We ran B1WC on sodium octafluorotantalate (C2/c) (+2% biaxial strain in the (100) plane) and found that its calculated smallest direct gap is 6.813 eV.

When CuNCO (Cm) (+3.6% uniaxial strain along [010], other dimensions held) is calculated with r2SCAN+rVV10, the mean electron mass is 1.28 electron masses.

When Mg3Zn3S5Se (P1) (-1.2% uniaxial strain along [100]) is calculated with r²SCAN, the hole mass (harmonic mean over directions) is 0.672 m_e, the energy relative to the unstrained cell is 0.703 meV/atom and the uniaxial stress, positive in tension is -0.834 GPa.

When the Cr-Zn-Ga compound Cr4ZnGa (P4/nmm) is calculated with PET-OMat-S (machine-learned potential) (remark: not the ground state), the volume is 12.8 Å³ per atom.

We ran MN12-SX on the V-Cr-Mn compound V4CrMn (P4/mmm) (+2.4% biaxial strain in the (100) plane) and found that its calculated band gap is 0.00 eV.

We ran PBEsol on BaAg2GeSSe3 (Cm) (-2.25% uniaxial strain along [100]) and found that its density of states within about 0.2 eV of the Fermi level is 0.013 states/eV per atom, its energy relative to the unstrained cell is 1.116 meV/atom and its uniaxial stress, positive in tension is -0.610 GPa.

We ran PET-OMAD-S (machine-learned potential) on the Ca-Mg-Ni-Al compound Ca2MgNi4Al3 (P-4m2) (+0.8% uniaxial strain along [001]) and found that its volume is 16.9 Å³ per atom.

We ran HSE06 on the potassium thallium niobium oxide K2TlNbO4 (I-42m) and found that its volume is 20.6 Å³ per atom.

We ran PBEsol on the Au-Sn-Bi compound Au2SnBi (P3m1) and found that its volume is 23.9 Å³ per atom.

When elemental chromium (Im-3m) is calculated with PBEsol+DMFT, the largest lasting moment of a d shell in the paramagnet is 0.117 μB, the largest instantaneous moment of a d shell is 1.931 μB and the mass enhancement of the quasiparticles is 1.236.

We ran PBEsol on the niobium titanium carbide Nb4TiC3 (P63/mmc) (at 8 GPa) and found that its volume is 12.5 Å³ per atom.

When SnZrSe2Te2 (Cm) (-3.6% biaxial strain in the (100) plane) is calculated with rSCAN, the density of states within about 0.2 eV of the Fermi level is 0.237 states/eV per atom.

Measurements on LiAlSe2 (Pna21) find a band gap of 3.6 eV (powder, optical band gap). When lithium aluminum diselenide (I-42d) is calculated with HSEsol, the calculated smallest direct gap is 3.803 eV and the hole mass (harmonic mean over directions) is 0.544 m_e.

When the Ti-Ni-Al compound TiNiAl6 (C2/m) (at 5 GPa) is calculated with r²SCAN, the longest distance from Ti to its first shell of neighbours is 2.792 Å and the change in volume is -3.906 %.

When Si6H16O4P2 (P-1) is calculated with vdW-DF3-opt1, the mean electron mass is 0.68 electron masses.

When TaW2S2Se4 (P3m1) is calculated with r2SCAN+rVV10, the volume is 20.3 Å³ per atom.

When the lutetium tantalum oxide LuTa3O9 (Pnma) is calculated with MACE-MPA-0+D3(BJ) (machine-learned potential), the volume is 11.5 Å³ per atom.

We ran r²SCAN on ordered Zr0.5Ti0.5N (C2) and found that its lattice constant a is 10.85 Å, its lattice constant b is 6.278 Å, its lattice constant c is 5.410 Å, its density is 6.387 g/cm³, its mean distance to the nearest neighbour is 2.158 Å and its β of the conventional cell is 109.4 °.

In experiments on Ti2Ni (Fd-3m), the volume is 15.11 Å³/atom (diffraction). When the Ti-Ni compound Ti2Ni (I4/mcm) is calculated with HSE06, the volume is 14.6 Å³ per atom.

Experimentally, unstrained C6F4I2 (P21/c) has a volume of 17.39 Å³/atom (180 K, diffraction). When C6F4I2 (P21/c) (-2% biaxial strain in the (001) plane) is calculated with r2SCAN+D3(BJ), the volume is 17.6 Å³ per atom.

When MgIn2Se2Te2 (C2) is calculated with r²SCAN, the calculated band gap is 1.55 eV.

We ran r2SCAN+D3(BJ) on MnAt2 (C2/m) and found that its net moment is 0.00 μB per atom.

We ran PBEsol on VCoGe2 (P4/nmm) (remark: without LO-TO splitting) and found that its top optical phonon is 324 cm⁻¹.

We ran r²SCAN on the Pd-In compound Pd2In3 (P-3m1) (-2% biaxial strain in the (10-10) plane) and found that its density of states within about 0.2 eV of the Fermi level is 0.269 states/eV per atom and its mean in-plane stress, positive in tension is -3.808 GPa.

We ran PBEsol on the hafnium zirconium chromium nitride HfZrCr6N8 (Fmmm) (remark: not the ground state) and found that its calculated band gap is 0.00 eV.

We ran PBEsol on Fe2Rh8Zn2SnPb3 (I4/mmm) (+1.6% uniaxial strain along [001]) and found that its mean transverse strain is -0.651 %.

We ran PET-OMat-S (machine-learned potential) on the Al-Ir-Li compound AlIrLi2 (I4/mmm) and found that its lowest optical phonon at the zone centre (negative if imaginary) is 132.7 cm⁻¹.

As measured, unstrained FeSi2 (Cmce) has a volume of 12.54 Å³/atom (diffraction). We ran PBEsol0 on orthorhombic iron disilicide (+3% biaxial strain in the (100) plane) and found that its volume is 12.4 Å³ per atom.

When the platinum silicide Pt5Si3 (Pbam) is calculated with HSE06, the volume is 14.9 Å³ per atom.

We ran PBEsol on PtAu2AgIn2 (R3m) (at 6 GPa) and found that its calculated band gap is 0.00 eV.

We ran HSE06 on CrSn2 (P6222) (+1.5% biaxial strain in the (0001) plane) and found that its net moment is 1.20 μB per atom.

When Sc4Sb3Se (Cmmm) (+1% biaxial strain in the (001) plane) is calculated with r²SCAN, the lattice constant a is 8.288 Å, the lattice constant b is 11.70 Å, the lattice constant c is 4.063 Å, the density is 5.263 g/cm³, the mean distance to the nearest neighbour is 2.890 Å and the shortest distance from Se to its first shell of neighbours is 2.868 Å.